r2SCAN meta-GGA run on Cs2Cd2F4BrCl in I4mm finished: ε(0) = 5.4
r2SCAN meta-GGA run on SrMg2SnSi in I4mm (remark: doubtful) finished: average DOS within approximately ±0.2 eV of the Fermi level = 0.278 states/eV per atom
TM run on Mg2ZnCu2O5 in Imm2 (remark: doubtful: the cell isn't fully relaxed) finished: cell volume per atom = 11.7 Å³ per atom
DFT (PBEsol) run on BaSrPb2Sb2O in Imm2 finished: formation energy per atom = -1.00 eV per atom
RPA@r²SCAN run on MoPt2Al in P4/mmm finished: formation energy per atom = -0.62 eV per atom
r2SCAN meta-GGA run on CdS in P6_3mc finished: calculated density = 4.724 g/cm³, average nearest-neighbor distance ⟨dNN⟩ = 2.545 Å, lattice parameter along the a axis = 4.158 Å, lattice constant c = 54.27 Å, mean bond length between the Cd site and its 4 nearest neighbours = 2.545 Å; vs measured: CdS (greenockite, P63mc): density 4.9 g/cm³ (298 K, specific gravity)
MACE-MPA-0 (machine-learned potential) run on Cu2ZrAs2 in P-3m1 (remark: without LO-TO splitting) finished: highest optical phonon frequency at Γ = 228 cm^-1
rSCAN run on Rh2ZnAl in Fm-3m finished: average DOS within approximately ±0.2 eV of the Fermi level = 0.266 states/eV per atom, average band velocity magnitude at EF = 8.212 10⁵ m/s
PET-MAD-S 1.6 (machine-learned potential) run on MgTiAuAg in F-43m finished: aggregate compressional wave velocity VP = 3.888 km/s, S-wave velocity of the polycrystalline material = 1.921 km/s, θD^el = 248.3 K
r2SCAN meta-GGA run on SiSe2 in I-42d finished: average κL at 300 K = 6.710 W/m·K, in-plane (⊥ c) lattice thermal conductivity at 300 K = 6.115 W/m·K, c-axis lattice thermal conductivity at 300 K = 7.901 W/m·K, mean κ_lat of the monoisotopic crystal at T = 300 K = 7.033 W/m·K
r2SCAN meta-GGA run on Heusler Co2MnGa in Fm-3m finished: cell volume per atom = 11.4 Å³ per atom
HSE06 hybrid DFT run on WC-type ZrTe, +1.5% uniaxial strain along [11-20] finished: lowest zone-centre optic mode frequency (negative when imaginary) = 207.4 cm^-1
DFT (PBEsol) run on MoRuCoSi3 in Pmm2 finished: cell volume per atom = 14.4 Å³ per atom
DFT (PBEsol) run on Mg2Si in Fm-3m, +2.4% uniaxial strain along [001], other dimensions held finished: strain energy = 4.365 meV atom⁻¹, uniaxial tensile stress (negative in compression) = 2.735 GPa
SCAN run on ZrTiSn in P4/nmm (remark: doubtful: it includes the strain energy of another functional's geometry) finished: formation energy per atom = -0.57 eV per atom
r²SCAN+D4 run on Ga2AsBi in I-42d (remark: doubtful: it includes the strain energy of another functional's geometry) finished: formation energy per atom = -0.19 eV per atom
HSE06 hybrid DFT run on Ac2Lu2Te5S in Cm, -2.4% biaxial strain in the (010) plane, other dimensions held finished: computed energy gap = 0.54 eV
AM05 run on InGa3P3Sb in P3m1 finished: cell volume per atom = 23.5 Å³ per atom
DFT (PBEsol) run on In7P2Sb5 in R3m finished: compression modulus = 47 GPa
r2SCAN meta-GGA run on Rb2TeBr4I2 in C2/m, on the lattice of K2TeBr4I2 (remark: without LO-TO splitting) finished: highest optical phonon frequency at Γ = 187 cm^-1
revTPSS run on BiSbV2O8 in P2, +3% biaxial strain in the (100) plane finished: computed smallest direct gap = 2.535 eV
DFT (PBEsol) run on Sr3Ag2Zn in P2/m finished: average DOS within approximately ±0.4 eV of the Fermi level = 0.738 states/eV per atom, maximum zone-centre vibrational frequency of the computational cell = 128.7 cm^-1
DFT (PBEsol) run on Cs5H3F2 in C2/m, +1.2% biaxial strain in the (001) plane finished: cell volume per atom = 29.0 Å³ per atom
TPSSh run on Mg4AlNbO8 in F-43m finished: computed energy gap = 4.77 eV
HSE06 hybrid DFT run on Pd3Au in R-3m finished: cell volume per atom = 15.6 Å³ per atom
r²SCAN+D3(BJ) run on Rb3Al2GaBi3H3 in R3 finished: electron effective mass m* = 0.05 m_e
r2SCAN meta-GGA run on Ti2VSi3 in Amm2, at 4 GPa (remark: without LO-TO splitting) finished: highest optical phonon frequency at Γ = 431 cm^-1
MACE-MPA-0 (machine-learned potential) run on MoB2 in I4_1/amd finished: cell volume per atom = 8.7 Å³ per atom; vs measured: MoB2 (P6/mmm): volume 8.36 Å³/atom (diffraction)
r2SCAN meta-GGA run on Cd5Hg3S8 in P3m1 finished: lattice parameter along the a axis = 4.176 Å, lattice constant c = 27.16 Å, calculated density = 5.748 g/cm³, average nearest-neighbor distance ⟨dNN⟩ = 2.551 Å
EAM (force field) run on CuAl7 in C2/m finished: cell volume per atom = 16.0 Å³ per atom
r2SCAN meta-GGA run on ZnGa2SeSTe2 in P1, -2% biaxial strain in the (100) plane finished: strain energy = 5.351 meV atom⁻¹, half-trace of the in-plane stress tensor (compression negative) = -1.636 GPa
HSE12 run on Ni2Au in I4/mmm (remark: doubtful: it relaxed to a cell whose proportions differ from the given one's by over 8%) finished: lowest zone-centre optic mode frequency (negative when imaginary) = 151.3 cm^-1